First-principles data

Calculations on MgZnSnSe4 [I-4] with PET-MAD-S 1.6 (machine-learned potential) (remark: without LO-TO splitting) yield a highest Γ-point phonon frequency of 281 cm^-1.
Calculations on K2GeBr6 [P21/c] with PET-OMat-S (machine-learned potential) (remark: without LO-TO splitting) yield a highest Γ-point phonon frequency of 214 cm^-1.
Calculations on Ge₃SSe₂ [Immm] with rev-vdW-DF2 (remark: without LO-TO splitting) yield a highest Γ-point phonon frequency of 182 cm^-1.
Calculations on an ultrathin sheet of gallium selenide (-1.5% in-plane uniaxial strain perpendicular to the shortest lattice vector) with r2SCAN+D3(BJ)-ATM (remark: without LO-TO splitting) yield a highest Γ-point phonon frequency of 313 cm^-1.
Calculations on CdHgS₂ [P3m1] (under biaxial strain of +0.8% in the (10-10) plane) with PET-MAD-S 1.6 (machine-learned potential) (remark: without LO-TO splitting) yield a highest Γ-point phonon frequency of 287 cm^-1.
With DFT (PBEsol), we obtain for GaAl₂PAs₂ [P3m1] (uniaxial [0001] strain of -1%) (remark: without LO-TO splitting) a highest Γ-point phonon frequency of 426 cm^-1.
With DFT (PBEsol), we obtain for Cd₂STe [R-3m] (remark: without LO-TO splitting) a highest Γ-point phonon frequency of 191 cm^-1.
Calculations on Sc₂AuZnGe₂ [Pmm2] with MACE-MPA-0 (machine-learned potential) (remark: without LO-TO splitting) yield a highest Γ-point phonon frequency of 247 cm^-1.
Calculations on zinc-blende gallium arsenide [F-43m] with DFT-LDA (remark: without LO-TO splitting) yield a highest Γ-point phonon frequency of 269 cm^-1. Experiment gives it a highest zone-centre phonon of 268.2 cm⁻¹ (far-infrared ellipsometry).
With PET-OMat-S (machine-learned potential), we obtain for MgGeSi₂N₄ [I-4] (remark: without LO-TO splitting) a highest Γ-point phonon frequency of 870 cm^-1.
Calculations on Sn₂GeSiO₆ [R3] with SevenNet-l3i5 (machine-learned potential) (remark: without LO-TO splitting) yield a highest Γ-point phonon frequency of 708 cm^-1.
Calculations on Cd4HgTe5 [Cm] with Stillinger-Weber (force field) (remark: without LO-TO splitting) yield a highest Γ-point phonon frequency of 201 cm^-1.
Calculations on cubic perovskite cesium cadmium fluoride [Pm-3m] (uniaxial [110] strain of -2%) with DFT (PBEsol) (remark: without LO-TO splitting) yield a highest Γ-point phonon frequency of 397 cm^-1.
Calculations on AuAlGa [F-43m] with MACE-MPA-0 (machine-learned potential) (remark: without LO-TO splitting) yield a highest Γ-point phonon frequency of 216 cm^-1.
With PBEsol+D3(BJ), we obtain for β-GaS [P63/mmc] (+1.5% biaxial strain in the (0001) plane) (remark: without LO-TO splitting) a highest Γ-point phonon frequency of 368 cm^-1. Experiment gives unstrained GaS (β, P63/mmc) a highest zone-centre phonon of 360.7 cm⁻¹ (298 K, A1g mode, Raman).
Calculations on trigonal tellurium with PBE+D3(BJ) (remark: without LO-TO splitting) yield a highest Γ-point phonon frequency of 127 cm^-1. When Te (P3221) is measured, the highest zone-centre phonon is 141 cm⁻¹ (Raman at room temperature).
Calculations on NbWAl₆ [P4/mmm] (external pressure of 16 GPa) with DFT (PBEsol) (remark: without LO-TO splitting) yield a highest Γ-point phonon frequency of 430 cm^-1.
Calculations on IrCo3Si4 [R3] (+2% uniaxial strain along [0001], other dimensions held) with r2SCAN meta-GGA (remark: without LO-TO splitting) yield a highest Γ-point phonon frequency of 415 cm^-1.
With PET-OMat-S+D3(BJ) (machine-learned potential), we obtain for CuPt-ordered In2PAs [R3m] (remark: without LO-TO splitting) a highest Γ-point phonon frequency of 302 cm^-1.
Calculations on ZrSiC₂ [P6₃mc] with SevenNet-0 (machine-learned potential) (remark: without LO-TO splitting) yield a highest Γ-point phonon frequency of 820 cm^-1.
Calculations on GeInSbSe₄ [I-4m2] with MACE-MPA-0 (machine-learned potential) (remark: without LO-TO splitting) yield a highest Γ-point phonon frequency of 138 cm^-1.
Calculations on W₃MoS₈ [P-6m2] with PBE+D3(BJ) (remark: without LO-TO splitting) yield a highest Γ-point phonon frequency of 467 cm^-1.
Calculations on Pb₃ZrHf₂O₉ [Pmm2] with DFT (PBEsol) (remark: without LO-TO splitting) yield a highest Γ-point phonon frequency of 724 cm^-1.
With PET-OMAD-S (machine-learned potential), we obtain for CdZn₂O₃ [P6₃mc] (uniaxial [0001] strain of +1.6%) (remark: without LO-TO splitting) a highest Γ-point phonon frequency of 566 cm^-1.
With SevenNet-0 (machine-learned potential), we obtain for alpha-cobalt [P6₃/mmc] (under biaxial strain of +1.2% in the (0001) plane) (remark: without LO-TO splitting) a highest Γ-point phonon frequency of 265 cm^-1.
Calculations on PbSnSSe [Pmm2] with PET-OMat-S (machine-learned potential) (remark: without LO-TO splitting) yield a highest Γ-point phonon frequency of 97 cm^-1.
Calculations on a sheet of GeSe with PET-MAD-S 1.6 (machine-learned potential) (remark: without LO-TO splitting) yield a highest Γ-point phonon frequency of 246 cm^-1.
With PET-OMat-S (machine-learned potential), we obtain for CdPbSTe [R3m] (remark: without LO-TO splitting) a highest Γ-point phonon frequency of 167 cm^-1.
Calculations on potassium niobate [P4mm] with PET-MAD-S 1.6 (machine-learned potential) (remark: without LO-TO splitting) yield a highest Γ-point phonon frequency of 604 cm^-1. As measured, KNbO3 (orthorhombic perovskite, Amm2) has a highest zone-centre phonon of 600 cm⁻¹ (ceramic, 300 K, Raman).
Calculations on Fe3CoPdNi [P4mm] with EAM (force field) (remark: doubtful: it relaxed to a cell whose proportions differ from the given one's by over 8%; without LO-TO splitting) yield a highest Γ-point phonon frequency of 274 cm^-1.
Calculations on InAlBi₂ [F-43m] with MACE-MPA-0+D3(BJ) (machine-learned potential) (remark: without LO-TO splitting) yield a highest Γ-point phonon frequency of 253 cm^-1.
With SevenNet-0 (machine-learned potential), we obtain for TiTaWCo₉ [P4mm] (remark: without LO-TO splitting) a highest Γ-point phonon frequency of 229 cm^-1.